First-principles data

| formula | symmetry | system | theory | remark | calculated electronic band gap [eV] | experiment |
|---|---|---|---|---|---|---|
| tetragonal ordered Sc0.25Ga0.5Al0.25N | P-42m, #111 | - | PBEsol | - | 2.5 | - |
| Sc2InN3 | P-3m1 | - | PBEsol | - | 1.0 | - |
| monoclinic ordered Si0.25Ge0.75O2 | C2, #5 | - | PBEsol | - | 3.7 | - |
| Fe2Ni | - | (10-10) film, about 10 Å thick ({211} on the underlying cubic axes), with Mn for the outermost Fe | LDA | - | 0.0 | - |
| CuPt-ordered In0.5Ga0.5P (11-20) surface | R3m, #160 | thickness t = 4.0 Å | r²SCAN | - | 2.2 | bulk In0.5Ga0.5P (CuPt-ordered, R3m): band gap 1.8 eV (298 K, approximate, spontaneously ordered sample) |
| monoclinic AlInS3 | Cm, #8 | sheet, 3 ML | r2SCAN+D3(BJ) | - | 1.3 | - |
| PbSiC2 | P3m1 | - | PBE | - | 0.6 | - |
| orthorhombic ordered GaAs0.8Sb0.2 (1 0 0) surface | Imm2, #44 | thickness t = 6.1 Å | PBE0@PBE | - | 1.3 | - |
| rhombohedral Sc2BaB2O7 | R32, #155 | - | HSE06 | - | 5.8 | - |
| monoclinic Ca2Si2As3Br3 (0 1 0) surface | Cm, #8 | thickness t = 8.2 Å | PBEsol | - | 1.1 | - |
| trigonal NbHfN2 (11-20) surface | P-3m1, #164 | thickness t = 7.5 Å | r²SCAN | - | 0.0 | - |
| cubic B4PN3 | Pm-3m, #221 | - | PBE | - | 0.0 | - |
| AgBiI4 | Imma | - | MS2 | - | 1.2 | AgBiI4 (rudorffite, hexagonal setting, R-3m): band gap 1.72 eV (powder, UV-vis diffuse reflectance) |
| tetragonal Li2ClF (1 1 0) surface | P4/mmm, #123 | thickness t = 9.5 Å | HSE06@PBE | doubtful: the cells may differ in a second way, such as a distortion that only some of them made, so their differences needn't come from the stated change | 7.7 | - |
| cubic ordered SnTe0.75S0.25 | Pm-3m, #221 | - | LDA (VWN) | - | 0.0 | - |
| costibite CoSbS | Pmn21 | (100) surface, 9.0 Å film | LDA | - | 0.0 | bulk CoSbS (Pbca): band gap 0.69 eV (polycrystal, Arrhenius slope of the intrinsic resistivity above 700 K) |